Simulation summary

DFT (PBEsol) predicts that FeSi2 in I4/mcm (remark: not the ground state) has an atomic volume of 12 Å^3/atom. In the lab, FeSi2 (P4/mmm) shows a volume of 12.88 Å³/atom (diffraction).

r2SCAN+D3(BJ)+SOC predicts that In$_{6}$NP$_{4}$As in R3 has an atomic volume of 24 Å^3/atom.

DFT-LDA predicts that In$_{4}$AlP$_{4}$Bi in Imm2 has an atomic volume of 26 Å^3/atom.

r2SCAN+rVV10 predicts that HfRuCoP$_{2}$ in I$\bar{4}$m2 has an atomic volume of 13 Å^3/atom.

rMS-RPBEl gives Mg2CdZnTe4 in P-4m2 an atomic volume of 34 Å^3/atom.

optB88-vdW gives La$_{2}$B$_{2}$O$_{4}$SeS in Cm an atomic volume of 22 Å^3/atom.

r2SCAN meta-GGA predicts that Ba$_{3}$SrBi$_{2}$In$_{2}$S$_{10}$ in Cm has an atomic volume of 27 Å^3/atom.

HSE06 hybrid DFT predicts that CaCdCu$_{4}$O$_{6}$ in Pmm2 has an atomic volume of 12 Å^3/atom.

MACE-MPA-0 (machine-learned potential) gives Ce$_{2}$O$_{2}$Se (cerium oxyselenide) in P$\bar{3}$m1 an atomic volume of 19 Å^3/atom.

HSE06 hybrid DFT gives Ba2IrO6Zn in Fm-3m (-2% isotropic strain within the (001) plane) (remark: not the ground state) an atomic volume of 13 Å^3/atom.

r2SCAN meta-GGA gives In$_{3}$N$_{2}$P in P3m1 (+1% uniaxial strain along [11-20]) an atomic volume of 19 Å^3/atom.

DFT (PBEsol) gives Mg$_{4}$NbBiN$_{6}$ in Cm an atomic volume of 14 Å^3/atom.

AM05 gives Ca$_{3}$MgO in Pm$\bar{3}$m an atomic volume of 24 Å^3/atom.

DFT (PBEsol) predicts that BSi2P in I-42d (+2.4% uniaxial strain along [100]) has an atomic volume of 15 Å^3/atom.

DFT (PBEsol) predicts that HfNiSi in Pnma has an atomic volume of 14 Å^3/atom.

TM predicts that MoZnSb in I4mm has an atomic volume of 17 Å^3/atom.